Simulation summary

Sb2S3 (P21/m) | HSE06 | calculated lowest direct bandgap 1.48 eV | bandgap calculated with spin–orbit coupling (SOC) 1.30 eV [measured: Sb2S3 (Pnma): smallest direct gap = 1.72 eV (single crystal, direct, optical absorption), band gap = 1.7 eV (0 K)]
Pb2InSbO6 (#146) | HSE06 | calculated lowest direct bandgap 3.73 eV | mass density 9.00 g/cm3 | energy relative to competing phases 72 meV/atom
BaCdGeS4 (I-4) | HSE06 | calculated lowest direct bandgap 3.12 eV [measured: BaCdGeS4 (orthorhombic, Fdd2): band gap = 2.58 eV]
BiCl3 (#148) | HSE06 | calculated lowest direct bandgap 4.16 eV
TlCa2Nb3O10 (#14) | r2SCAN | calculated lowest direct bandgap 2.57 eV
HfGe2Te5 (#63) | HSE06 | calculated lowest direct bandgap 0.71 eV
Sb2As2S5I2 (#5) | HSE06 | calculated lowest direct bandgap 2.26 eV
InSiS (R-3m) | HSE06 | calculated lowest direct bandgap 1.93 eV | mass density 3.72 g/cm3 | energy relative to competing phases 27 meV/atom
NaLi2VO4 (Pmn21) | HSE06 | calculated lowest direct bandgap 5.80 eV
Rb4WO5 (#5) | r2SCAN | calculated lowest direct bandgap 3.54 eV
MgSe (#194) | HSE06 | calculated lowest direct bandgap 2.92 eV | mass density 3.49 g/cm3 | energy relative to competing phases 46 meV/atom [measured: MgSe (phase not stated): density = 4.21 g/cm³; MgSe (zinc blende, F-43m): band gap = 4.05 eV (300 K)]
Li2PbGeS4 (I-42m) | HSE06 | calculated lowest direct bandgap 3.09 eV | bandgap calculated with spin–orbit coupling (SOC) 2.19 eV [measured: band gap = 2.41 eV]
Ba3Nb6Si4O26 (P31m) | PBE0 | calculated lowest direct bandgap 5.30 eV | mass density 4.51 g/cm3
Ca3O2Te (#164) | HSE06 | calculated lowest direct bandgap 0.64 eV
PbI2 (#12) | HSE06 | calculated lowest direct bandgap 2.97 eV [measured: PbI2 (P-3m1): band gap = 2.32 eV (298 K, direct)]
K3Sc(BO3)2 (P-3m1) | HSE06 | calculated lowest direct bandgap 4.51 eV